crystal, symmetry, case, functional, remark, result, measured
HfSnSe4, #65, -, DFT (r2SCAN), -, density of states within about 0.2 eV of the Fermi energy 0.133 states/eV per atom, -
MnFe3, #166, -, DFT (PBEsol), -, length of lattice vector a 7.922 Å; length of lattice vector c 2.400 Å; D_calc 8.495 g cm⁻³; mean nearest-neighbor separation 2.400 Å; shortest Mn nearest-neighbour distance 2.400 Å; d_max from Mn to its first coordination shell 2.423 Å, -
KLaSn2O6, #225, -, LDA+U, -, ν (Hill average) 0.267; polycrystalline P-wave velocity 6.874 km s⁻¹; polycrystalline transverse sound velocity 3.876 km s⁻¹; Debye temperature (elastic) 547.5 K, -
Ti2RuFeO6, R3, -1.5% uniaxial strain along [11-20], DFT (PBEsol), -, length of lattice vector c 14.54 Å; D_calc 6.066 g cm⁻³; mean nearest-neighbor separation 1.931 Å; shortest Ru nearest-neighbour distance 2.028 Å; d_max from Ru to its first coordination shell 2.088 Å; average lateral strain 0.635 %, -
wurtzite aluminum nitride, #186, -, PW91, -, computed minimum vertical band gap 4.071 eV, "band gap 5.9 eV (wurtzite, 300 K)"
CoAl7, Pmmm, +1% biaxial strain in the (001) plane, DFT (r2SCAN), -, density of states within about 0.2 eV of the Fermi energy 0.330 states/eV per atom, -
NiAl, R-3m, +1.6% biaxial strain in the (0001) plane, DFT (LDA), without LO-TO splitting, highest phonon wavenumber at q = 0 (without LO–TO splitting) 360 cm⁻¹, -
Cs4GaNbBr12, #166, -, DFT (PBE), -, computed band-gap energy 0.4 eV, -
tetragonal barium titanate, -, -, GW (G0W0@PBE), -, computed band-gap energy 3.3 eV, "band gap 3.55 eV (polycrystal, optical band gap)"
L12 CuNi3, -, external pressure of 4 GPa, DFT (PBEsol), -, lowest ω_opt(Γ) (< 0 if imaginary) 213.9 cm⁻¹, -
Au3Ga, #221, -, WC, -, cell volume per atom 17 Å3/atom, -
TaVN2, #174, (0001) in-plane biaxial strain of +2%, DFT (r2SCAN), -, density of states within about 0.4 eV of the Fermi energy 0.209 states/eV per atom, -
In2NAs, #31, "(001) biaxial strain, ε∥ = +3.6%, ε⊥ = 0", DFT (PBE), -, mean in-plane stress (negative in compression) 5.063 GPa, -
β′-ZnAg, -, -, PW91, -, computed band-gap energy 0.0 eV, "ZnAg (phase not stated): band gap 0 eV (metallic, no gap)"
NiPd, R-3m, -, DFT (PBEsol), -, cell volume per atom 13 Å3/atom, -
paraelectric LiNbO3, R-3c, at 16 GPa, DFT (PBE), -, computed minimum vertical band gap 2.717 eV, LiNbO3 (R3c) at ambient pressure: smallest direct gap 4.12 eV (optical absorption)
Hf3SiO8, #71, (100) in-plane biaxial strain of -2.25%, LAK, -, computed band-gap energy 3.4 eV, -
B6N5P, R3, "-3.6% biaxial strain in the (0001) plane, other dimensions held", DFT (PBEsol), -, hole effective mass mh* harmonically averaged over directions 0.755 m_0; strain energy per atom 53.97 meV atom⁻¹; mean in-plane stress (negative in compression) -37.75 GPa, -
ZrNbN2, P4/mmm, -2% uniaxial strain along [110], DFT (PBE), -, lowest ω_opt(Γ) (< 0 if imaginary) 115.6 cm⁻¹, -
PbGa2H2, P-3m1, -, DFT (PBE), -, density of states within about 0.2 eV of the Fermi energy 0.162 states/eV per atom, -
In2BSb3, #119, -, PET-OMAD-S (machine-learned potential), -, elastic stiffness c44 27.73 GPa, -
CdMn3Te4, #164, external pressure of 1.5 GPa, PET-OMat-S (machine-learned potential), -, cell volume per atom 24 Å3/atom, -
Co2RuNi, #65, -, DFT (PBE), -, magnetization M 0.8 μB per atom, -
α-quartz GeO2, P3221, at 4.5 GPa, DFT (PBEsol), doubtful, mean nearest-neighbor separation 1.746 Å; shortest O nearest-neighbour distance 1.746 Å; d_max from O to its first coordination shell 1.757 Å, -
HfTaSi4, #51, -, SevenNet-0 (machine-learned potential), -, lowest ω_opt(Γ) (< 0 if imaginary) 37.33 cm⁻¹, -
La2NP, #166, (0001) in-plane biaxial strain of -4.5%, DFT (PBE), -, cell volume per atom 22 Å3/atom, -
fluorite-type PtGa2, -, (001) in-plane biaxial strain of +1.6%, DFT (PBE), -, cell volume per atom 18 Å3/atom, unstrained PtGa2 (Fm-3m): volume 17.21 Å³/atom (diffraction)
ruthenium dioxide, #225, -, DFT (PBE), -, relative energy E_rel (reference: Pa-3 structure) 127.4 meV atom⁻¹, -
Zr3TiGaAl3, #6, -, r2SCAN+D3(BJ), -, formation enthalpy -0.5 eV per atom, -
CdHgSSe, #156, -, PBE0, -, computed band-gap energy 1.1 eV, -
La2O3, P6/mmm, started as P321, WC, -, cell volume per atom 22 Å3/atom, La2O3 (Ia-3): volume 18.62 Å³/atom (diffraction)
In3PAsBi, #6, "(001) biaxial strain, ε∥ = +1.6%, ε⊥ = 0", SevenNet-0 (machine-learned potential), -, strain energy per atom 4.192 meV atom⁻¹; mean in-plane stress (negative in compression) 1.287 GPa, -